DFT results

orthorhombic Si₂GeSn (Ama2), (100) slab, 8.0 Å slab, dangling bonds saturated with H | HSE | computed band gap 1.6 eV
orthorhombic Mg₅Sb (Cmmm), (100) slab, 8.9-Å-thick slab | HSE | computed band gap 0.0 eV
Sr2SiF8 (C2/m), (001) surface, 4.4 Å film | vdW-DF3-opt2 | computed band gap 6.1 eV
tetragonal Na₄SnSe₄ (P4̄2₁c), (001) slab, 14.5-Å-thick slab | HSE | computed band gap 2.6 eV; vs lab value: bulk Na4SnSe4 (tetragonal): band gap = 2.17 eV (single crystal)
LaScSe2 (R-3m), (11-20) surface, 11.9 Å film | HSE | computed band gap 0.0 eV
tetragonal Rh₄Ni (I4/m), (110) slab, 12.5-Å-thick slab | HSE | computed band gap 0.0 eV
tetragonal Zr₄WZn₃ (P4/mmm), (110) slab, 4.7-Å-thick slab | r²SCAN+SOC | computed band gap 0.0 eV
BiSb3Te6 (P21/m) | r²SCAN | computed band gap 0.4 eV; vs lab value: BiSb3Te6 (alloy, R-3m): band gap = 0.17 eV (FTIR absorption edge)